NpO2(IO3) (Pna21): calculated and measured properties

Volume
- expt.: 16.25 Å³/atom (193 K, diffraction)
- calculated, r²SCAN: 16.72 Å³/atom